ScPdAg (I4mm) | r2SCAN meta-GGA | phonon-limited basal-plane resistivity at room temperature 16.23 uOhm cm | phonon-limited electrical resistivity ρc at room temperature 13.57 uOhm cm | EPC constant λ 0.265 | mean free path le of conduction electrons at room temperature 9.124 nm
rhombohedral Li2TaBiO6 (lithium tantalum bismuth oxide) (R3), +1.5% biaxial strain in the (0001) plane, other dimensions held | DFT (PBEsol) | strain energy 3.953 meV per atom | avg. in-plane stress (+ = tension) 3.715 GPa
trigonal Si3GeSn2 (P3m1), -1.5% biaxial strain in the (0001) plane | MACE-MPA-0 (machine-learned potential) | V/N 25.1 Å³/atom
ilmenite nickel titanium oxide (R-3), +1.5% uniaxial strain along [1-100] | r2SCAN0 (remark: not the ground state) | maximum site-projected spin moment 1.767 μ_B; vs expt.: unstrained NiTiO3 (R-3): ordered moment 2.3 μB (for Ni, neutron diffraction)
tetragonal intermetallic TaAgAl2 (P4/mmm) | HSE06 hybrid DFT | theoretical electronic band gap 0.00 eV
tetragonal intermetallic MgNb2Ni3 (P4/mmm), -0.8% biaxial strain in the (001) plane | HSE06 hybrid DFT | density of electronic states g(E) within roughly 0.2 eV on either side of the Fermi level 0.430 states/eV per atom | strain energy 1.491 meV per atom | avg. in-plane stress (+ = tension) -2.332 GPa
hexagonal intermetallic TiMoAl (P63/mmc) | r2SCAN meta-GGA | density of electronic states g(E) within roughly 0.2 eV on either side of the Fermi level 0.521 states/eV per atom | direction-averaged ωp 4.181 eV | intraband plasma energy for polarisation parallel to the basal plane 4.483 eV | unscreened plasma frequency along c 3.501 eV | product of resistivity and electron mean free path, averaged over directions 13.34 10⁻¹⁶ Ω m² | basal-plane ρλ 12.00 10⁻¹⁶ Ω m²
orthorhombic Mn2CaNP (Cmcm) | DFT (PBEsol) | density of electronic states g(E) within roughly 0.4 eV on either side of the Fermi level 0.690 states/eV per atom | spin polarization P close to the Fermi level -16.72 % | modulus of rigidity (Hill average) 86.99 GPa | VRH Young's modulus 223.5 GPa | maximum site-projected spin moment 0.863 μ_B | Voigt-Reuss-Hill Poisson ratio ν_VRH 0.285
SrAlZn2Ga (Imm2) | WC | density of electronic states g(E) within roughly 0.2 eV on either side of the Fermi level 0.343 states/eV per atom
tetragonal ordered Sr0.5Ca0.5O (P4/mmm) | MACE-MPA-0 (machine-learned potential) | V/N 15.9 Å³/atom
monoclinic aluminium antimonate (P21) | MGGAC | theoretical minimum direct band gap 4.213 eV
LiLa2O3H (Immm) | WC | theoretical electronic band gap 1.82 eV
monoclinic ordered AgInSe0.5Te1.5 (C2) | HSEsol | theoretical electronic band gap 0.91 eV
tetragonal germanium(IV) selenide (I41/amd) | HSE06 hybrid DFT | V/N 21.3 Å³/atom
monoclinic ordered In0.25Ga0.75P0.75Sb0.25 (Pm), +2.25% shear strain between [010] and [100] | BEEF-vdW | strain energy 1.357 meV per atom | shearing stress (τ) 0.781 GPa
cubic potassium hexafluorophosphate (Fm-3m) | optB88-vdW | V/N 19.0 Å³/atom; vs expt.: KPF6 (Pa-3): volume 14.32 Å³/atom (diffraction)
rhombohedral ordered RhBiSe0.75S0.25 (R3), +0.8% uniaxial strain along [11-20] | HSE06 hybrid DFT | theoretical electronic band gap 0.79 eV
rhombohedral YCsTeSe (R3m) | PET-MAD-S 1.6 (machine-learned potential) | C44 19.60 GPa | Voigt-Reuss-Hill Poisson ratio ν_VRH 0.245 | longitudinal acoustic velocity (polycrystalline average) 3.436 km/s | polycrystalline transverse sound velocity 1.996 km/s | θD^el 199.7 K
tetragonal BeZnSe2 (beryllium zinc selenide) (I-42d) | AM05 (remark: doubtful: it includes the strain energy of another functional's geometry) | ΔEf -0.71 eV per atom
tetragonal intermetallic PtIr2CuAl4 (P4mm) | r2SCAN meta-GGA | bulk resistivity at room temperature 17.4 uOhm cm
monoclinic ordered Ge0.25Si0.75O2 (C2/m), on the lattice of SnSi3O8 | r2SCAN meta-GGA | theoretical minimum direct band gap 3.613 eV
cubic TiGe (titanium germanide) (P213) | HSE06 hybrid DFT | density of electronic states g(E) within roughly 0.2 eV on either side of the Fermi level 0.654 states/eV per atom
trigonal sodium tellurate(IV) (P321) | r2SCAN meta-GGA (remark: without LO-TO splitting) | maximum zone-center phonon frequency (no LO-TO splitting) 770 cm^-1
orthorhombic ordered Cs0.5Rb0.5Li2Bi (Pmm2) | HSE06 hybrid DFT (remark: doubtful) | hole effective mass mh* harmonically averaged over directions 0.260 m_e
trigonal SrMg2S3 (strontium magnesium sulfide) (P-3m1) | DFT (PBEsol) | long-wavelength index of refraction (isotropic average) 2.341 | optical birefringence (extraordinary minus ordinary) 0.028
tetragonal Zn2SnS4 (zinc tin sulfide) (I-4) | DFT (PBEsol) | θD^el 291.5 K
orthorhombic intermetallic RhCu5 (Cmmm) | OFR2 | density of electronic states g(E) within roughly 0.2 eV on either side of the Fermi level 0.473 states/eV per atom
PdAg (P-6m2) | DFT (PBEsol) | phonon-limited basal-plane resistivity at room temperature 3.507 uOhm cm | phonon-limited electrical resistivity ρc at room temperature 3.044 uOhm cm | EPC constant λ 0.143 | mean free path le of conduction electrons at room temperature 31.54 nm
monoclinic scandium dioxide (C2/m), -1.5% uniaxial strain along [100] | HSE06 hybrid DFT | lattice parameter along the a axis 6.454 Å | b-axis length 3.384 Å | cell length c 5.771 Å | ρ_calc 4.077 g/cm3 | average distance from each atom to its closest neighbor 1.867 Å | minimum first-shell distance around O 1.423 Å
tetragonal intermetallic MgPd2Ga (P4/mmm) | HSE06 hybrid DFT | density of electronic states g(E) within roughly 0.2 eV on either side of the Fermi level 0.368 states/eV per atom | mean magnitude of the group velocity on the Fermi surface 8.108 10⁵ m/s | modulus of rigidity (Hill average) 31.87 GPa | VRH Young's modulus 88.23 GPa | C11 189.6 GPa | C12 73.45 GPa
orthorhombic ordered Hg0.75Zn0.25Se0.25Te0.75 (Pmm2), +2.4% biaxial strain in the (001) plane | HISS | V/N 32.0 Å³/atom
orthorhombic intermetallic Mg5Y (Cmmm), +2.4% shear strain between [001] and [100] | AM05 | density of electronic states g(E) within roughly 0.2 eV on either side of the Fermi level 0.605 states/eV per atom